According to r²SCAN, BaGaAlO4 (C2) has a net magnetic moment μ of 0.00 μ_B/atom.
According to r2SCAN+rVV10, the (110) surface of Ga2Te3 (Cc) (remark: may be polar) has a specific surface energy of 0.54 J m-2.
At the r²SCAN level, Sr3Ac2Ge4 (P2_1/c) shows an average volume per atom of 31.1 Å³ per atom.
At the r2SCAN+rVV10 level, AgBiOS (P4/nmm) shows a theoretical density of 8.63 g/cm³, an energy above the lowest-energy combination of other phases of 8 meV per atom and an atomisation energy per atom of 3.66 eV/atom.
According to PBEsol, a (102)-oriented surface of ordered PdIn0.5Al0.5 (P4/mmm) has a specific surface energy of 1.18 J m-2.
At the HSE06 level, Ba3Sc4O9 (R-3) shows an average volume per atom of 14.3 Å³ per atom.
According to optB86b-vdW, Pd3S4 (R-3m) has an average volume per atom of 17.3 Å³ per atom.
At the r2SCAN, quasi-harmonic to first order level, ε-iron monosilicide (P2_13) shows an average linear CTE at 300 K (r2SCAN) of 8.38 10⁻⁶/K, a mean linear CTE (300–1000 K, r2SCAN) of 9.3 10⁻⁶/K, a Grüneisen γ (300 K, r²SCAN) of 1.45 and an α_V B_T (300 K, r²SCAN) of 4.70 MPa/K. In the lab, it shows a linear thermal expansion coefficient of 15.7 10⁻⁶/K (polycrystal, 273 K, dilatometry).
At the Boltzmann equation in r2SCAN level, CuGeAsTe (R3m) shows a relative coherence contribution to the lattice thermal conductivity at 300 K (BTE, r2SCAN) of 0.39 % and an average relative linewidth ⟨Γ/ω⟩ at 300 K from the r2SCAN phonon Boltzmann equation of 0.84 %.
According to r²SCAN, a (010)-oriented surface of CaZn2O3 (Immm) has a valence band maximum below the vacuum level of 5.01 eV.
At the perturbation theory (r2SCAN) level, SrCa(O2)2 (C2) shows an ε_∞ used in AMSET of 3.1.
According to r²SCAN, Y3AsSe2 (Immm) has a bulk modulus K of 82 GPa.
At the r²SCAN level, Sc2MgN (Pmmn) shows a theoretical density of 3.06 g/cm³, an energy above the lowest-energy combination of other phases of 33 meV per atom, an atomisation energy per atom of 4.72 eV/atom and a DOS at E_F of 0.44 per eV per atom.
According to r²SCAN, LaAgTe2 (P2_1/c) has a net magnetic moment μ of 0.00 μ_B/atom.
At the HSE06 level, La2GdO3 (Immm) shows a computed band gap E_g of 0.00 eV.
At the HSE06+D3 level, CdInAsS (R3m) shows a computed band gap E_g of 1.00 eV.
At the r2SCAN with independent particles and HSE06's gap, where absorption reaches 1 per μm level, AgIn2AsTe2 (Cc) shows a photon energy at α = 1 × 10⁴ cm⁻¹ of 0.87 eV.
At the r²SCAN level, Sc2Ni2In (P4/mbm) shows a ΔH_f of -0.53 eV/atom.
At the r²SCAN level, Sr7GeN6 (Pbcn) shows a computed band gap E_g of 1.63 eV.
At the optB86b-vdW level, Ti4As3 (I-43d) shows a ΔH_f of -0.94 eV/atom.
According to HSE06, CuGaCl4 (P-42c) has a computed lowest direct bandgap of 3.84 eV and a bandgap calculated with spin–orbit coupling (SOC) of 3.75 eV.
According to r2SCAN+rVV10, the (10-13) surface of BaCu2SnS4 (P3121) (remark: may be polar) has a specific surface energy of 0.69 J m-2.
At the linear response in r2SCAN level, V3W5 (P4/mmm) shows a r2SCAN electron-phonon coupling strength of 0.22.
At the r²SCAN level, CaGaN (P4/nmm) shows an average volume per atom of 15.9 Å³ per atom. In the lab, it shows a volume of 16.05 Å³/atom (diffraction).